First-principles data

Crystal  Case  Functional  Remark  Result  expt.
orthorhombic perovskite BaTiO₃  (001) in-plane biaxial strain of -1.2%  rigid-ion Morse (force field)  doubtful  atomic volume 13 Å^3/atom  unstrained BaTiO3 (Amm2): volume 12.87 Å³/atom (diffraction)
MnP₂GeSe₆  2D slab  GGA-PBE  -  computed Eg 0.6 eV  -